Sc2In2Al3N7 in R3m (+1.5% (0001) biaxial strain) was studied in PBEsol, where its lattice constant a equals 3.124 Å, its lattice constant c equals 52.70 Å, its density equals 5.574 g/cm³, its mean distance to the nearest neighbour equals 2.168 Å, its shortest distance from Al to its first shell of neighbours equals 2.109 Å and its longest distance from Al to its first shell of neighbours equals 2.143 Å.
Within PBEsol, SrY2CoO5 in Immm (+1.2% biaxial strain in the (001) plane) is found to have a lattice constant a of 3.667 Å, a lattice constant b of 5.695 Å, a lattice constant c of 11.21 Å, a density of 5.736 g/cm³, a mean distance to the nearest neighbour of 2.176 Å and a shortest distance from O to its first shell of neighbours of 1.834 Å.
Within PBE, Ba4SrZr5O15 in Cmmm is found to have a lattice constant a of 5.965 Å, a lattice constant b of 29.80 Å, a lattice constant c of 4.216 Å, a density of 5.907 g/cm³, a mean distance to the nearest neighbour of 2.276 Å and a shortest distance from Zr to its first shell of neighbours of 2.095 Å.
Within LDA, GaB2N2As in Cm (+1.2% (001) biaxial strain) is found to have a lattice constant a of 9.893 Å, a lattice constant b of 3.055 Å, a lattice constant c of 4.361 Å, a density of 5.392 g/cm³, a mean distance to the nearest neighbour of 1.717 Å and a shortest distance from N to its first shell of neighbours of 1.560 Å.
Within PBEsol, Sc2InN3 in Immm (+1.2% (001) biaxial strain) is found to have a lattice constant a of 3.259 Å, a lattice constant b of 4.594 Å, a lattice constant c of 9.516 Å, a density of 5.753 g/cm³, a mean distance to the nearest neighbour of 2.236 Å and a shortest distance from N to its first shell of neighbours of 2.211 Å.
trirutile-type MgTa2O6 was studied in PBEsol, where its lattice constant a equals 4.728 Å, its lattice constant c equals 9.181 Å, its density equals 7.802 g/cm³, its mean distance to the nearest neighbour equals 1.991 Å, its shortest distance from Ta to its first shell of neighbours equals 1.975 Å and its longest distance from Ta to its first shell of neighbours equals 1.997 Å. In the lab, it shows a = 4.714, c = 9.204 Å (300 K, powder X-ray diffraction).
zircon-type ZrSiO4 was studied in PBEsol, where its lattice constant a equals 6.618 Å, its lattice constant c equals 5.986 Å, its density equals 4.644 g/cm³, its mean distance to the nearest neighbour equals 1.715 Å, its shortest distance from O to its first shell of neighbours equals 1.633 Å and its longest distance from O to its first shell of neighbours equals 1.633 Å. Experimentally, it has a = 6.59, c = 5.94 Å (zircon) and a density of 4.68 g/cm³ (zircon, theoretical density).
Within PBEsol, K2TaNbO6 in P4/mmm (external pressure of 4 GPa) is found to have a lattice constant a of 3.962 Å, a lattice constant c of 7.925 Å, a density of 5.979 g/cm³, a mean distance to the nearest neighbour of 2.143 Å, a shortest distance from K to its first shell of neighbours of 2.795 Å and a longest distance from K to its first shell of neighbours of 2.809 Å.
Within PBE, WMo3N4 in P-3m1 (+1% (0001) biaxial strain) is found to have a lattice constant a of 2.886 Å, a lattice constant c of 11.40 Å, a density of 10.66 g/cm³, a mean distance to the nearest neighbour of 2.177 Å, a shortest distance from N to its first shell of neighbours of 2.156 Å and a longest distance from N to its first shell of neighbours of 2.218 Å.
Within PBEsol, RuRh in R-3m is found to have a lattice constant a of 2.662 Å, a lattice constant c of 13.11 Å, a density of 12.63 g/cm³, a mean distance to the nearest neighbour of 2.662 Å and a shortest distance from Rh to another atom of 2.662 Å.
Within PBE, Mg2CdPb in Pmm2 (-1% (100) biaxial strain) is found to have a lattice constant a of 3.399 Å, a lattice constant b of 5.290 Å, a lattice constant c of 5.342 Å, a density of 6.365 g/cm³, a mean distance to the nearest neighbour of 3.118 Å and a shortest distance from Cd to its first shell of neighbours of 3.086 Å.
SnGe2SiO8 in P3 was studied in PBEsol, where its lattice constant a equals 5.227 Å, its lattice constant c equals 9.354 Å, its density equals 3.152 g/cm³ and its mean distance to the nearest neighbour equals 1.704 Å.
Within PBE, LiGaS2 in P3m1 is found to have a lattice constant a of 3.911 Å, a lattice constant c of 19.39 Å, a density of 2.730 g/cm³ and a mean distance to the nearest neighbour of 2.300 Å. In the lab, LiGaS2 (Pna21) shows a density of 2.94 g/cm³ (calculated X-ray density).
InFe3O6 in R3 (+2% biaxial strain in the (0001) plane) was studied in PBEsol, where its lattice constant a equals 5.238 Å, its lattice constant c equals 13.55 Å, its density equals 5.854 g/cm³, its mean distance to the nearest neighbour equals 1.967 Å, its shortest distance from O to its first shell of neighbours equals 1.944 Å and its longest distance from O to its first shell of neighbours equals 2.277 Å.
TiSiC2 in P6_3mc (+1.5% (0001) biaxial strain) was studied in PBEsol, where its lattice constant a equals 3.216 Å, its lattice constant c equals 10.55 Å, its density equals 3.513 g/cm³, its mean distance to the nearest neighbour equals 1.937 Å, its shortest distance from C to its first shell of neighbours equals 1.903 Å and its longest distance from C to its first shell of neighbours equals 2.058 Å.
Within PBEsol, K2TiF6 in P-3m1 is found to have a lattice constant a of 5.711 Å, a lattice constant c of 4.641 Å, a density of 3.041 g/cm³, a mean distance to the nearest neighbour of 2.080 Å, a shortest distance from Ti to its first shell of neighbours of 1.873 Å and a longest distance from Ti to its first shell of neighbours of 1.873 Å. Measurements on it find a = 5.71, c = 4.65 Å (trigonal) and a density of 3.012 g/cm³ (trigonal, 288 K).
GaAlO3 in Cm (-2% biaxial strain in the (001) plane) was studied in PBEsol, where its lattice constant a equals 11.80 Å, its lattice constant b equals 2.924 Å, its lattice constant c equals 5.812 Å, its density equals 4.937 g/cm³, its mean distance to the nearest neighbour equals 1.819 Å and its shortest distance from O to its first shell of neighbours equals 1.766 Å.
Within PBE, O3-type NaCoO2 (external pressure of 10 GPa) is found to have a lattice constant a of 2.878 Å, a lattice constant c of 15.15 Å, a density of 5.221 g/cm³, a mean distance to the nearest neighbour of 2.013 Å, a shortest distance from O to its first shell of neighbours of 1.927 Å and a longest distance from O to its first shell of neighbours of 1.927 Å. Experimentally, NaCoO2 (O3 three-layer trigonal, R-3m) at ambient pressure has a = 2.889, c = 15.609 Å (single crystal, hexagonal setting, single-crystal diffraction).
LiFeF4 in P21/c was studied in PBE+U, where its lattice constant a equals 5.701 Å, its lattice constant b equals 4.765 Å, its lattice constant c equals 10.19 Å and its β of the conventional cell equals 95.80 °.
HfTi3N2 in Pmn21 was studied in r2SCAN, where its lattice constant a equals 3.084 Å, its lattice constant b equals 10.07 Å, its lattice constant c equals 5.048 Å, its density equals 7.415 g/cm³, its mean distance to the nearest neighbour equals 2.103 Å and its shortest distance from Ti to its first shell of neighbours equals 2.078 Å.
Within rev-vdW-DF2, GeBi3SbTe7 in P3m1 (-3% (0001) biaxial strain) is found to have a lattice constant a of 4.236 Å, a lattice constant c of 24.73 Å, a density of 7.405 g/cm³, a mean distance to the nearest neighbour of 3.035 Å, a shortest distance from Bi to its first shell of neighbours of 3.050 Å and a longest distance from Bi to its first shell of neighbours of 3.255 Å.
TaNbC2 in P-6 (+3% (0001) biaxial strain) was studied in LDA, where its lattice constant a equals 5.386 Å, its lattice constant c equals 5.821 Å, its density equals 10.15 g/cm³, its mean distance to the nearest neighbour equals 2.155 Å, its shortest distance from Nb to its first shell of neighbours equals 2.192 Å and its longest distance from Nb to its first shell of neighbours equals 2.216 Å.
Within PBE, Mn3CuAs2 in Pnma is found to have a lattice constant a of 12.62 Å, a lattice constant b of 3.547 Å and a lattice constant c of 7.352 Å. When it is measured, a = 13.067, b = 3.817, c = 7.319 Å (X-ray diffraction, on the paper's own axes).
MnFe2Ni3 in Pmmm (+1.5% biaxial strain in the (100) plane) was studied in PBEsol, where its lattice constant a equals 2.438 Å, its lattice constant b equals 3.600 Å, its lattice constant c equals 7.484 Å, its density equals 8.662 g/cm³, its mean distance to the nearest neighbour equals 2.438 Å and its shortest distance from Mn to its first shell of neighbours equals 2.438 Å.
Fe2SnBiO6 in R3 was studied in PBE+U, where its lattice constant a equals 5.534 Å and its lattice constant c equals 14.31 Å.
Mn2BO4 in P2_1/c was studied in PBE+U, where its lattice constant a equals 3.318 Å, its lattice constant b equals 9.635 Å, its lattice constant c equals 9.945 Å and its β of the conventional cell equals 108.8 °. In experiments on it, a = 9.29, b = 9.538, c = 3.244 Å (monoclinic warwickite, charge ordered, 300 K, P21/n setting, X-ray powder diffraction, on the paper's own axes).
InAl3P2As2 in Pmm2 was studied in r2SCAN, where its lattice constant a equals 4.005 Å, its lattice constant b equals 4.017 Å, its lattice constant c equals 11.37 Å, its density equals 3.699 g/cm³, its mean distance to the nearest neighbour equals 2.427 Å and its shortest distance from As to its first shell of neighbours equals 2.443 Å.
Within PBEsol, SrSnZr2O6 in P4/mmm (external pressure of 4 GPa) is found to have a lattice constant a of 4.094 Å, a lattice constant c of 8.196 Å, a density of 5.859 g/cm³ and a mean distance to the nearest neighbour of 2.214 Å.
Within PBEsol, Co3Ni2Cu3Al8 in Pmm2 is found to have a lattice constant a of 2.865 Å, a lattice constant b of 5.771 Å, a lattice constant c of 11.59 Å, a density of 6.073 g/cm³, a mean distance to the nearest neighbour of 2.468 Å and a shortest distance from Ni to its first shell of neighbours of 2.455 Å.
TiNbMoSi6 in P2 (+1.5% biaxial strain in the (001) plane) was studied in r2SCAN, where its lattice constant a equals 4.779 Å, its lattice constant b equals 6.604 Å, its lattice constant c equals 4.715 Å, its density equals 5.237 g/cm³, its mean distance to the nearest neighbour equals 2.565 Å and its shortest distance from Ti to its first shell of neighbours equals 2.592 Å.
VSnPtSe6 in P3m1 (uniaxial [11-20] strain of +1%) was studied in rev-vdW-DF2, where its lattice constant a equals 3.718 Å, its lattice constant c equals 16.86 Å, its density equals 6.852 g/cm³, its mean distance to the nearest neighbour equals 2.594 Å, its shortest distance from V to its first shell of neighbours equals 2.550 Å and its longest distance from V to its first shell of neighbours equals 2.580 Å.
Within PBE+U, Mn4BiB3O10 in Cm is found to have a lattice constant a of 7.923 Å, a lattice constant b of 15.78 Å, a lattice constant c of 3.405 Å and a β of the conventional cell of 100.2 °.